Formula & Space group & System & Functional & Remark & Result & experiment \\
\hline
monoclinic Br8 Ti1 Zr1 & P2 & - & rVV10 & - & atomic volume 30.9 A^3/atom & - \\
hexagonal Al3 Nb2 Pt1 & P63/mmc & - & HSE06 hybrid DFT & - & second-order elastic constant C33 351.9 GPa; second-order elastic constant C44 112.6 GPa; Poisson's ratio (Voigt–Reuss–Hill average) 0.243; longitudinal sound speed in the polycrystalline material 6.343 km/s; polycrystalline shear wave velocity 3.697 km/s; Debye characteristic temperature from elastic data 489.8 K & - \\
trigonal S4 Te2 Zr3 & P-3m1 & - & rVV10 & without LO-TO splitting & top zone-centre optical mode 305 cm⁻¹ & - \\
rhombohedral Bi1 Cs1 F6 K2 & R3 & - & r²SCAN+rVV10 & - & formation energy per atom -2.86 eV/atom & - \\
monoclinic Cs1 Na2 S3 Sb1 Se1 & Cm & - & DFT-LDA & doubtful: it includes the strain energy of another functional's geometry & energy relative to the composition-weighted average of CsNa2SbSe4 and CsNa2SbS4 in their I-42m forms 0.358 meV per atom & - \\
tetragonal O6 Ru1 Sr2 Ti1 & I4/m & - & DFT (PBEsol) & - & formation energy per atom -2.59 eV/atom & - \\
monoclinic Cu4 Ge1 S6 Sn1 & Cm & +3% biaxial strain in the (100) plane, other dimensions held & DFT (PBEsol) & - & average nearest-neighbor distance 2.312 Å; minimum first-shell distance around S 2.284 Å; maximum distance from S to its first-shell neighbors 2.574 Å & - \\
rhombohedral In2 N1 & R-3m & - & AM05 & - & computed VBM–CBM gap 0.00 eV & - \\
tetragonal Cd1 F2 I2 Rb2 & I4/mmm & - & DFT (PBEsol) & - & second-order elastic constant C33 20.88 GPa; second-order elastic constant C44 3.90 GPa; Poisson's ratio (Voigt–Reuss–Hill average) 0.281; longitudinal sound speed in the polycrystalline material 2.435 km/s; polycrystalline shear wave velocity 1.345 km/s; Debye characteristic temperature from elastic data 147.0 K & - \\
orthorhombic Cd1 Mg2 O8 Pt2 Zn1 & Imm2 & - & DFT (PBEsol) & doubtful & mean clamped-ion dielectric constant 5.376; n_avg (long-wavelength limit, mean over directions) 2.319 & - \\
rhombohedral Br1 Cs1 I1 K1 & R3m & +2% uniaxial strain along [0001] & r2SCAN meta-GGA & - & atomic volume 46.8 A^3/atom & - \\
tetragonal Ru1 Ti3 Zn4 & P4/mmm & - & r2SCAN meta-GGA & - & atomic volume 14.9 A^3/atom & - \\
hexagonal Au1 B1 Ca1 & P-6m2 & on the lattice of CaIrB & HSE06 hybrid DFT & doubtful & mean Fermi velocity ⟨v_F⟩ 6.805 10⁵ m/s & - \\
orthorhombic Cd4 S3 Te1 & Pmn21 & - & TM & - & direction-averaged hole mass m_h (harmonic mean) 0.333 m₀ & - \\
rhombohedral Ca2 Pt3 Rh1 & R-3m & - & DFT (PBEsol) & - & computed VBM–CBM gap 0.00 eV & - \\
hexagonal Mo1 N1 Sc1 Sn1 & P63mc & - & MACE-MPA-0 (machine-learned potential) & - & K_0 121 GPa & - \\
orthorhombic Pb1 S2 Se3 Sn4 & Imm2 & at 3 GPa & DFT (PBEsol) & without LO-TO splitting & top zone-centre optical mode 205 cm⁻¹ & - \\
tetragonal Ni1 Pt2 W1 & P4/mmm & - & HSE06 hybrid DFT & - & atomic volume 14.2 A^3/atom & - \\
Y3AgZn2 & P4/mmm & - & HSE06 hybrid DFT & - & K_0 63 GPa & - \\
monoclinic Ag1 Al4 Mg1 & C2/m & - & HSE06 hybrid DFT & - & N(E) within ~0.2 eV of E_F 0.287 states/eV per atom & - \\
tetragonal Cd1 Fr2 H4 & I4/mmm & +3.6% shear strain between [001] and [110] & HSE06 hybrid DFT & - & computed VBM–CBM gap 2.28 eV & - \\
CaF2-type iron disilicide & - & +3.6% biaxial strain in the (001) plane, other dimensions held & MS2 & - & N(E) within ~0.2 eV of E_F 0.966 states/eV per atom; mean Fermi velocity ⟨v_F⟩ 3.853 10⁵ m/s; strain energy E_s 35.51 meV per atom; average in-plane normal stress (+ tensile, − compressive) 11.54 GPa & - \\
fct iron platinum & - & +3% uniaxial strain along [100] & r²SCAN+rVV10 & - & net magnetization 1.81 μ_B/atom & unstrained FePt (P4/mmm): net moment = 1.7 μB/atom \\
monoclinic C2 N3 Nb6 O1 & Cm & -2.4% biaxial strain in the (001) plane & PBEsol+DMFT & - & computed VBM–CBM gap 0.00 eV & - \\